Simulation summary

We ran DFT (PBEsol) on BaCaNb₂O₆ in P4/mmm (ε_biax = +1.5% in the (110) plane, all other strains zero) and found that its near-Fermi-level density of states (DOS, window half-width ≈ 0.2 eV) is 0.258 states/eV per atom, its strain energy is 6.914 meV per atom and its ⟨σ∥⟩ (tension positive) is 5.878 GPa. We ran DFT-LDA on ZnSiN₂ (zinc silicon nitride) in P6̄m2 (remark: without LO-TO splitting) and found that its highest-frequency Γ mode without LO–TO splitting is 741 cm⁻¹. We ran revPBE on RbOH (rubidium hydroxide) in Cmcm (biaxially strained by +1% in the (001) plane) (remark: doubtful: it relaxed to a cell whose proportions differ from the given one's by over 8%; without LO-TO splitting) and found that its highest-frequency Γ mode without LO–TO splitting is 3602 cm⁻¹. We ran PET-MAD-S 1.6 (machine-learned potential) on Ir₂GaSb in P6̄m2 and found that its ΔEf is -0.24 eV atom⁻¹. When HfSc3N4 in Pm-3m (-1.5% uniaxial strain along [001]) is calculated with MACE-MPA-0 (machine-learned potential), the wavenumber of the lowest-lying optical phonon at the Brillouin zone centre (negative if imaginary) is 159.8 cm⁻¹. When LaBiAl₂O₆ in P4/mmm is calculated with DFT (PBEsol), the calculated bandgap energy is 2.78 eV. In the lab, unstrained Al4C3 (R-3m) shows a highest zone-centre phonon of 864.4 cm⁻¹ (powder, Raman). We ran DFT (PBEsol) on rhombohedral Al4C3 in R-3m (+3% uniaxial strain along [0001]) (remark: without LO-TO splitting) and found that its highest-frequency Γ mode without LO–TO splitting is 790 cm⁻¹. We ran DFT-LDA on GaSc5N6 in P-3m1 and found that its volume is 10.6 Å³ per atom. We ran MACE-MPA-0 (machine-learned potential) on FeGe₂SeTe₂ in P3m1 (remark: not the ground state) and found that its volume is 23.5 Å³ per atom. We ran MACE-MPA-0 (machine-learned potential) on DyGaO₃ (dysprosium orthogallate) in R3c and found that its ΔEf is -2.83 eV atom⁻¹. We ran DFT (r2SCAN) on SrHfO3 in P4/mbm (remark: doubtful: it includes the strain energy of another functional's geometry) and found that its energy relative to the I4/mcm phase is 6.31 meV per atom. When YGaO₃ in C2/m is calculated with DFT (PBE), the volume is 13.9 Å³ per atom. Experiment gives unstrained Rb2SnBr6 (Fm-3m) a bulk modulus of 13.3 GPa (Brillouin scattering / ultrasonics). We ran DFT (PBE) on cubic rubidium hexabromostannate(IV) (lattice parameters set to K₂SnBr₆ values) and found that its bulk modulus B0 is 13 GPa. When InN (indium mononitride) is calculated with DFT (PBE), the wavenumber of the lowest-lying optical phonon at the Brillouin zone centre (negative if imaginary) is 83.81 cm⁻¹. When Fe₄CoPt₃ in I4/mmm (biaxially strained by -1.2% in the (001) plane) is calculated with DFT-LDA, the near-Fermi-level density of states (DOS, window half-width ≈ 0.2 eV) is 0.909 states/eV per atom, the degree of spin polarisation around EF is -37.64 % and the largest on-site spin moment is 2.716 μB. When CuGaF₄ in R3̄m is calculated with DFT (PBE), the largest on-site spin moment is 0.083 μB. We ran DFT-LDA on VSn2S6 in P-3m1 (remark: doubtful: it includes the strain energy of another functional's geometry) and found that its ΔEf is -0.59 eV atom⁻¹. In the lab, Ba3Zr2S7 (P42/mnm) shows a band gap of 1.28 eV (single crystal, 295 K, photoluminescence peak). When Ba₃Zr₂S₇ in I4/mmm is calculated with HSEsol, the calculated bandgap energy is 1.19 eV. When Al₃Fe in Pm3̄m (biaxially strained by -2.4% in the (110) plane) is calculated with rev-vdW-DF2 (remark: doubtful), the near-Fermi-level density of states (DOS, window half-width ≈ 0.2 eV) is 0.707 states/eV per atom, the Fermi-surface average of vF is 3.727 10⁵ m/s, the strain energy is 13.12 meV per atom and the ⟨σ∥⟩ (tension positive) is -6.549 GPa. We ran DFT (PBEsol) on Pb₃ZrTi₂O₉ in Pm (+1.5% [100]/[010] shear strain) (remark: doubtful) and found that its conduction-band effective mass is 0.96 m_e. When YGaSb₂ in C222₁ is calculated with PET-OMat-S (machine-learned potential), the isotropic shear modulus μ (Hill approximation) is 30.83 GPa, the polycrystalline Young's modulus (Hill) is 78.28 GPa, the Hill-averaged Poisson ratio is 0.270, the longitudinal sound velocity vl (polycrystalline) is 3.891 km s⁻¹, the S-wave velocity of the polycrystalline material is 2.186 km s⁻¹ and the θD from the mean sound velocity is 244.8 K. We ran MACE-MPA-0 (machine-learned potential) on Heusler MnRh₂Sn in Fm3̄m and found that its isotropic shear modulus μ (Hill approximation) is 40.51 GPa, its polycrystalline Young's modulus (Hill) is 113.2 GPa, its second-order elastic constant C11 is 196.9 GPa, its second-order elastic constant C12 is 177.9 GPa, its second-order elastic constant C44 is 94.26 GPa and its Hill-averaged Poisson ratio is 0.398. When Cu₂O (red copper oxide) in Pn3̄m (biaxially strained by -0.75% in the (001) plane) is calculated with DFT (PBEsol), the wavenumber of the lowest-lying optical phonon at the Brillouin zone centre (negative if imaginary) is 64.33 cm⁻¹. We ran B3LYP+D3(BJ) on InGaAsSb in R3m and found that its calculated lowest direct bandgap is 0.678 eV.